Al₃P₂As (space group #156), ε_[0001] = -2.4%, uniaxial
functional: PBE
mean atomic volume: 21.4 A^3/atom

Li₂GeO₃ (space group #36), biaxially strained by -0.8% in the (001) plane
functional: PBEsol
mean atomic volume: 10.5 A^3/atom
measured: unstrained Li2GeO3 (Cmc21): volume 10.66 Å³/atom (diffraction)

Ru2CoNi (space group P-6m2)
functional: PBEsol
mean atomic volume: 11.9 A^3/atom

Ga5Al3N8 (space group P3m1)
functional: PET-MAD-S 1.6 (machine-learned potential)
mean atomic volume: 11.0 A^3/atom

Pb₃SSe₂ (space group #164)
functional: PBEsol
mean atomic volume: 24.6 A^3/atom

YSc₆InN₈ (space group #65), biaxially strained by +3% in the (001) plane
functional: PBE
mean atomic volume: 12.7 A^3/atom

Ga4TeSe3 (space group P3m1), +2.4% uniaxial strain along [11-20]
functional: vdW-DF-cx
mean atomic volume: 27.0 A^3/atom

BaSrZrSnO6 (space group F-43m)
functional: PBEsol
mean atomic volume: 14.0 A^3/atom

Al₂CS (space group #160), ε_[112̄0] = +1%, uniaxial
functional: LDA
mean atomic volume: 15.1 A^3/atom

RuCuAl₂ (space group #65)
functional: SevenNet-l3i5 (machine-learned potential)
mean atomic volume: 16.3 A^3/atom

TaC₂ (space group #191)
functional: SCAN
mean atomic volume: 9.1 A^3/atom

SnSiO₄ (space group #109), biaxially strained by -2.4% in the (001) plane
functional: PBEsol
mean atomic volume: 9.7 A^3/atom